{"compound": "ZrAu₂", "space_group": "I4/mmm", "method": "GGA-PBE", "volume [Å³/atom]": 19.1}
{"compound": "rock-salt TiN", "space_group": "Fm-3m", "system": "+0.75% biaxial strain in the (001) plane", "experiment": "unstrained TiN (Fm-3m): volume 9.51 Å³/atom (diffraction)", "method": "GFN1-xTB (tight binding)", "volume [Å³/atom]": 9.2}